How well do first-principles methods describe KBe2B3O7 (C2/c)?

Volume. Calculations give 10.66 Å³/atom with r2SCAN. Experiment gives 10.75 Å³/atom (293 K, diffraction).